Calculated properties

rhombohedral AlKC2O6 in R-3, No. 148 was studied in PET-OMat-S (machine-learned potential) (remark: without LO-TO splitting), where its highest optical phonon frequency at Γ equals 1410 cm-1.

tetragonal NbAlPb2O6 in P4/mmm, No. 123 was studied in DFT-PBEsol (remark: without LO-TO splitting), where its highest optical phonon frequency at Γ equals 714 cm-1.

Within rVV10, rhombohedral PtTe in R-3m, No. 166 (uniaxially strained by +2.4% along [1-100], zero transverse strain) (remark: without LO-TO splitting) is found to have a highest optical phonon frequency at Γ of 157 cm-1. In the lab, PtTe (R-3m) shows a highest zone-centre phonon of 185.1 cm⁻¹ (film, Raman).

Within HSE06+D3, monoclinic AuPS2 in Pm, No. 6 (remark: without LO-TO splitting) is found to have a highest optical phonon frequency at Γ of 610 cm-1.

monoclinic Nb2GaAlO8 in Cm, No. 8 was studied in DFT-r2SCAN (remark: without LO-TO splitting), where its highest optical phonon frequency at Γ equals 928 cm-1.

PdGaSn in F-43m was studied in DFT (LDA) (remark: without LO-TO splitting), where its highest optical phonon frequency at Γ equals 170 cm-1.

Within DFT (LDA), RbCuS in P63/mmc (remark: without LO-TO splitting) is found to have a highest optical phonon frequency at Γ of 269 cm-1.

Within DFT-PBEsol, monoclinic titanium(IV) nitride in C2/m, No. 12 (remark: without LO-TO splitting) is found to have a highest optical phonon frequency at Γ of 768 cm-1.

tetragonal PdPtMn2 in P4/mmm, No. 123 was studied in DFT-PBEsol (remark: not the ground state; without LO-TO splitting), where its highest optical phonon frequency at Γ equals 248 cm-1.

Mg2SiGeAs4 in I-4 was studied in DFT-r2SCAN (remark: without LO-TO splitting), where its highest optical phonon frequency at Γ equals 384 cm-1.

Within MACE-MPA-0 (machine-learned potential), SnCdS2 in R-3m (remark: without LO-TO splitting) is found to have a highest optical phonon frequency at Γ of 232 cm-1.

Within rVV10, triclinic SbSeH in P-1, No. 2 (remark: without LO-TO splitting) is found to have a highest optical phonon frequency at Γ of 4190 cm-1.

Within DFT-r2SCAN, hexagonal CoAuTe2 in P63/mmc, No. 194 (remark: without LO-TO splitting) is found to have a highest optical phonon frequency at Γ of 264 cm-1.

Within EAM (force field), tetragonal Al3Co4Ti in I4/mmm, No. 139 (remark: without LO-TO splitting) is found to have a highest optical phonon frequency at Γ of 313 cm-1.

In3Ga4PAs6 in Cm was studied in DFT-PBEsol (remark: without LO-TO splitting), where its highest optical phonon frequency at Γ equals 340 cm-1.

Within DFT-r2SCAN, cubic InNi3C in Pm-3m, No. 221 (remark: without LO-TO splitting) is found to have a highest optical phonon frequency at Γ of 541 cm-1.